DFT results

| crystal | space group | case | method | remark | result | experiment |
|---|---|---|---|---|---|---|
| PbAs2O6 | P-31m | at 5 gigapascals | DFT (PBEsol) | - | cell volume per atom 12.2 Å³/atom | - |
| α-Ga4GeO8 | C2/m | (010)-plane biaxial strain: -2% | PBE+D3 | - | hole effective mass mh* harmonically averaged over directions 3.158 m₀ | - |
| SnMnCl6 | R3 | (0001)-plane biaxial strain: +1% | BLYP | - | total magnetic moment per atom 0.62 Bohr magnetons per atom | - |
| Ga2Ti2CeSb | P4mm | - | DFT (PBE) | - | total magnetic moment per atom 0.14 Bohr magnetons per atom | - |
| Na4H3F | P4/mmm | [110], [001] shear strain component = +0.75% | SevenNet-l3i5 (machine-learned potential) | - | frequency of the lowest Γ-point optical mode (negative values denote imaginary frequencies) 92.71 cm-1 | - |
| NbSeTe | P-6m2 | [11-20], [0001] shear strain component = +1.5% | rev-vdW-DF2 | - | electronic density of states near the Fermi level (within about 0.2 eV) 1.096 states/eV per atom; elastic strain energy 0.128 meV/atom; shear stress 0.119 GPa | - |
| Tc2ThSi2 | I4/mmm | +1.6% (001) biaxial strain, out-of-plane dimension fixed | r²SCAN+SOC | - | calculated band gap 0.00 eV | - |
| gamma-CuBr | F-43m | (111)-plane biaxial strain: -1% | GFN1-xTB (tight binding) | - | hole effective mass mh* harmonically averaged over directions 2.010 m₀; elastic strain energy 1.062 meV/atom; average of the two in-plane principal stresses (tension taken as positive) -0.692 GPa | unstrained CuBr (F-43m): hole mass = 1.4 m_e |
| AlGa2PAs2 | Cm | (001)-plane biaxial strain: +2% | DFT (PBE) | - | calculated band gap 1.08 eV | - |
| rhombohedral Sb2Se3 | R-3m | - | DFT (LDA) | - | cell volume per atom 25.7 Å³/atom | Sb2Se3 (Pnma): volume = 27.09 Å³/atom (diffraction) |
| ZrCl4 | P2/c | +2.4% (010) biaxial strain, out-of-plane dimension fixed | PBE+D3(BJ) | - | static relative permittivity 5.9 | - |
| PbGe7 | P3m1 | - | PET-MAD-S 1.6 (machine-learned potential) | - | G_Hill 30.13 GPa; Hill Young's modulus EH 76.26 GPa; elastic stiffness c11 94.90 GPa; elastic stiffness c12 35.10 GPa; elastic stiffness c13 28.85 GPa; elastic stiffness c33 113.3 GPa | - |
| Zr3SiO8 | Immm | - | revPBE | - | hole effective mass mh* harmonically averaged over directions 1.789 m₀ | - |
| WTi | R-3m | - | DFT (PBEsol) | - | formation energy from the elements 0.27 eV/atom | - |
| Ti2LaKO6 | P4/mmm | - | DFT (PBEsol) | - | formation energy from the elements -3.19 eV/atom | - |
| Zr2CN | P4/mmm | - | CHGNet 0.3.0 (machine-learned potential) | - | cell volume per atom 12.7 Å³/atom | - |
| YLuAl2O6 | P-3m1 | -1.2% biaxial strain in the (0001) plane | DFT (PBEsol) | - | frequency of the lowest Γ-point optical mode (negative values denote imaginary frequencies) 95.18 cm-1 | - |
| Ni3Y2LuSb3 | P3m1 | uniaxial strain ε = -1% along [11-20] | DFT (PBE) | - | cell volume per atom 21.0 Å³/atom | - |
| cubic perovskite ZrSrO3 | - | at 5 gigapascals | DFT (PBE) | - | unit cell dimension a 4.123 Å; density 5.375 g/cm³; mean nearest-neighbour distance 2.232 Å; avg. NN distance at the Zr site (6 neighbors) 2.061 Å | ZrSrO3 (cubic perovskite, Pm-3m) at ambient pressure: a = 4.154 Å; ZrSrO3 (cubic, Pm-3m) at ambient pressure: density = 5.48 g/cm³ (theoretical (X-ray) density) |
| Ba4Zr3TiO12 | P4/mmm | - | rigid-ion Morse (force field) | - | cell volume per atom 14.3 Å³/atom | - |
| 21R-SiC | - | uniaxial strain ε = +3% along [0001] | non-SCC DFTB (tight binding) | - | cell volume per atom 10.8 Å³/atom | unstrained SiC (P3m1): volume = 10.33 Å³/atom (diffraction) |
| Zr2CS MAX phase | - | - | DFT (r2SCAN) | - | unit cell dimension a 3.429 Å; lattice constant c 12.20 Å; density 6.059 g/cm³; mean nearest-neighbour distance 2.418 Å | a = 3.4, c = 12.13 Å (MAX phase), density = 6.2 g/cm³ (theoretical density from lattice parameters) |
| BaMn2B2O7 | P1 | - | DFT (r2SCAN) | - | total magnetic moment per atom 0.67 Bohr magnetons per atom | - |
| Zr2SSe2Te | Cm | - | r²SCAN+rVV10 | doubtful: it includes the strain energy of another functional's geometry | formation energy from the elements -1.49 eV/atom | - |